Simulation summary

compound & symmetry & system & functional & remark & result & experiment \\
\hline
hcp Cd & P6$_{3}$/mmc, No. 194 & -1.5% uniaxial strain along [11-20] & r2SCAN & doubtful: the k-mesh, or the interpolation on it, may be too coarse & largest Cd–ligand distance in the first coordination shell 3.378 Å & - \\
hexagonal Ba$_{2}$Zn$_{2}$SiPb & P-6m2, No. 187 & +1.5% shear strain between [1-100] and [11-20] & PET-OMat-S (machine-learned potential) & - & ΔE vs. the undeformed cell 0.435 meV/atom; tangential stress 0.312 GPa & - \\
orthorhombic ordered In$_{0.25}$Al$_{0.75}$ & Cmmm, No. 65 & - & HSE06 & doubtful & Fermi-surface average of v$_{F}$ 12.56 10⁵ m/s & - \\
Pd7Zn & Fm-3m & - & PBEsol & - & bulk modulus B$_{0}$ 195 GPa & - \\
trigonal GaBP$_{2}$ & P3m1, No. 156 & - & PET-OMAD-S+D3(BJ) (machine-learned potential) & - & c$_{44}$ 54.37 GPa; polycrystalline Poisson's ratio ν (Hill average) 0.255; empirically predicted hardness H$_{V}$ 10.10 GPa; aggregate compressional wave velocity V$_{P}$ 7.208 km/s; polycrystalline transverse sound velocity 4.135 km/s; θ$_{D}$ from elastic constants 553.0 K & - \\
hexagonal ordered Si$_{0.5}$Ge$_{0.5}$ & P-6m2, No. 187 & - & Tersoff (force field) & without LO-TO splitting & highest optical phonon frequency at Γ 503 cm-1 & Si0.5Ge0.5 (diamond-type random alloy, Fd-3m): highest zone-centre phonon = 490 cm⁻¹ (film, 300 K, Raman scattering) \\
4H-SiC & P6$_{3}$mc, No. 186 & at 5 GPa & QSGW & - & computed energy band gap 3.50 eV & SiC (4H, P63mc) at ambient pressure: band gap = 3.2 eV (scanning tunnelling spectroscopy) \\
hexagonal PtCu & P6$_{3}$/mmc, No. 194 & - & EAM (force field) & - & maximum phonon frequency at Γ (simulation cell) 239.4 cm-1 & - \\
Co2NiIn3 & C2/m & - & PET-OMat-S (machine-learned potential) & - & lowest q = 0 optical phonon frequency ν$_{opt}$ (minus sign if imaginary) 25.40 cm-1 & - \\
monoclinic Cu$_{3}$Au$_{2}$Sn & C2/m, No. 12 & -2% biaxial strain in the (010) plane & r2SCAN & doubtful: two programs disagree under PBEsol & lattice parameter b 3.604 Å & - \\
tetragonal MgLaZn$_{2}$Cd & I-4m2, No. 119 & - & LDA & - & ΔH$_{f}$ -0.30 eV atom⁻¹ & - \\
rhombohedral Zn$_{7}$Se$_{3}$Te$_{4}$ & R3m, No. 160 & - & r2SCAN & - & theoretical density 5.490 g/cm³; average nearest-neighbor distance 2.529 Å; a 4.194 Å; c lattice constant 71.77 Å; average distance from the Zn site to its 4 nearest neighbors 2.568 Å & - \\
orthorhombic Sn$_{2}$Si$_{5}$C & Cmm2, No. 35 & - & PET-MAD-S 1.6 (machine-learned potential) & - & bulk modulus B$_{0}$ 88 GPa & - \\
rhombohedral ordered Sn$_{0.5}$Ge$_{0.125}$Si$_{0.375}$ & R3m, No. 160 & - & optB88-vdW & doubtful & density of electronic states g(E) within roughly 0.2 eV on either side of the Fermi level 0.191 states/eV per atom & - \\
tetragonal ordered AlAs$_{0.25}$Sb$_{0.75}$ & P-4m2, No. 115 & +1% uniaxial strain along [100] & PET-MAD-S 1.6 (machine-learned potential) & - & ΔE vs. the undeformed cell 0.661 meV/atom; uniaxial stress σ (positive in tension) 0.777 GPa & - \\
orthorhombic VNi$_{5}$ & Cmmm, No. 65 & - & HSE06 & doubtful: the cells may be in different spin or electronic states, so their differences needn't come from the stated change & density of electronic states g(E) within roughly 0.4 eV on either side of the Fermi level 0.605 states/eV per atom & - \\
tetragonal FePd & I4$_{1}$/amd, No. 141 & +1% biaxial strain in the (001) plane & PBEsol & without LO-TO splitting & highest optical phonon frequency at Γ 228 cm-1 & - \\
trigonal Fe$_{7}$Al$_{2}$ & P-3m1, No. 164 & - & PBEsol & - & density of electronic states g(E) within roughly 0.2 eV on either side of the Fermi level 0.886 states/eV per atom; near-E$_{F}$ spin polarization -16.94 %; maximum site-projected spin moment 2.314 μ_B & - \\
rhombohedral SrNiBr$_{6}$ & R-3m, No. 166 & - & HSE06 & doubtful: it relaxed to a cell whose proportions differ from the given one's by over 8% & ΔH$_{f}$ -1.04 eV atom⁻¹ & - \\
monoclinic HfSn$_{2}$PtS$_{8}$ & C2/m, No. 12 & - & MVS & - & computed minimum direct energy gap 1.413 eV & - \\
tetragonal TlNbO$_{3}$ & P4mm, No. 99 & - & M05-2X & - & computed energy band gap 5.97 eV & - \\
orthorhombic SnS & Pnma, No. 62 & at 1 GPa & r2SCAN & - & a 11.18 Å; lattice parameter b 3.951 Å; c lattice constant 4.455 Å; theoretical density 5.086 g/cm³; average nearest-neighbor distance 2.634 Å; minimum first-shell coordination distance d$_{min}$ of Sn 2.634 Å & SnS (Pnma): a = 11.19, b = 3.98, c = 4.33 Å (295 K, synchrotron powder XRD, on the paper's own axes); SnS (orthorhombic, Pnma) at ambient pressure: density = 5.08 g/cm³ \\
Al4P3As & R3m & -1% biaxial strain in the (0001) plane & PBEsol & without LO-TO splitting & highest optical phonon frequency at Γ 459 cm-1 & - \\
tetragonal MgMoIr$_{2}$ & P4/mmm, No. 123 & - & HSE06 & - & density of electronic states g(E) within roughly 0.2 eV on either side of the Fermi level 0.416 states/eV per atom; Fermi-surface average of v$_{F}$ 7.641 10⁵ m/s & - \\